Computed values

[MGGAC] Zr₂Rh₂In(100) surface [P4/mbm], film 11.2 angstroms in thickness: work function = 3.73 eV
[DFT-PBEsol] Ir₂CoAl, (112̄0) thin film, ca. 8 Å thick, outermost aluminum exchanged for copper: work function = 4.89 eV
[DFT-HSE06] RhCo₂Al₄ [R3̄m]: density of states within about 0.2 eV of the Fermi level = 0.489 states/eV per atom
[DFT (LDA)] Pb₂CdSSe₂(110) surface [I4mm], film 11.9 angstroms in thickness: electron affinity = 4.35 eV
[DD-r²SCANH] Cs₂TeCl₄I₂ [I4/mmm]: computed widest gap near the Fermi level = 3.383 eV, computed gap between filled and empty levels = 3.383 eV
[rVV10] MoTe2 [P63mc]: volume = 26.9 Å³ per atom [experiment: MoTe2 (P63/mmc): volume = 24.96 Å³/atom (diffraction)]
[DFT-PBEsol] PtAu₂Zn [I4̄m2], Co substituting for Pt, on 1 of 8 sublattice sites: density of states within about 0.4 eV of the Fermi level = 0.369 states/eV per atom, spin polarisation near the Fermi level = -27.09 %, net spin moment of the cell = 1.302 μB, largest spin moment on one atom = 1.501 μB
[HISS] SrBiO₃, (112̄0) thin film, ca. 12 Å thick, in the ordered crystal's own setting, outermost O sites occupied by Se: computed band gap = 1.83 eV
[DFT-PBEsol] SrPt₂SnAs [P2₁/m]: volume = 21.0 Å³ per atom
[DFT-HSE06] Mg₆PtAg₂(101̄1) surface [P3̄m1], film 11.0 angstroms in thickness (remark: doubtful: it includes the strain energy of another functional's geometry): surface energy = 0.86 J/m²
[r²SCAN0] 2H-CuAlO2 [P63/mmc]: computed widest gap near the Fermi level = 4.705 eV, computed gap between filled and empty levels = 4.705 eV
[DFT-PBEsol] MgTiF₆ [R3̄], Zr substituting for Ti, on 1 of 4 sublattice sites: substitution energy = -1.43 eV
[r²SCAN-L] HfIrGa5 [P4/mmm], neutral Ga-on-Ir antisite, 28-atom cell: density of states within about 0.4 eV of the Fermi level = 0.334 states/eV per atom
[HSEsol] ScTiP [P4/nmm], (100) surface, 13.0 Å film: computed band gap = 0.00 eV
[DFT (LDA)] VSn₄S₅Se₅ [P3m1], neutral vacancy on the Sn sublattice (site 3 of 4), periodic cell with 45 atoms: density of states within about 0.4 eV of the Fermi level = 0.517 states/eV per atom, spin polarisation near the Fermi level = 31.51 %, net spin moment of the cell = 3.258 μB
[MS0] Rb₅NaO₂Te [P4/mmm], As substituting for Te, on 1 of 4 sublattice sites: net spin moment of the cell = 1 μB, largest spin moment on one atom = 0.323 μB
[DFT-PBEsol] Co7Cu3 [P3m1], Li substituting for Cu (site 1 of 3), 8.33% Li: density of states within about 0.4 eV of the Fermi level = 0.834 states/eV per atom, spin polarisation near the Fermi level = -46.00 %, net spin moment of the cell = 43.49 μB, largest spin moment on one atom = 1.665 μB
[DFT-r2SCAN] LiFeAl2O6 [C2/m], (010) surface, 4.2 Å film (remark: not the ground state): electron affinity = 5.34 eV
[DFT-PBEsol] TaW₂Mo₄ [I4mm]: lowest optical phonon at the zone centre (negative if imaginary) = 79.18 cm⁻¹
[rVV10] O1-NiO₂: computed widest gap near the Fermi level = 0.707 eV, computed gap between filled and empty levels = 0.707 eV
[DFT-r2SCAN] Nd2CN2O2 [P-3m1]: largest spin moment on one atom = 2.680 μB
[r²SCAN+D4] BiSbTe3 [R3m], sheet, 2 layers: computed smallest direct gap = 0.728 eV
[MVS] HfNi₉Si₂ [P4/mmm], neutral vacancy on the Hf sublattice, periodic cell with 48 atoms: density of states within about 0.4 eV of the Fermi level = 0.828 states/eV per atom
[DFT-PBEsol] CsRbAg₆S₄ [C2/m]: bulk modulus = 13 GPa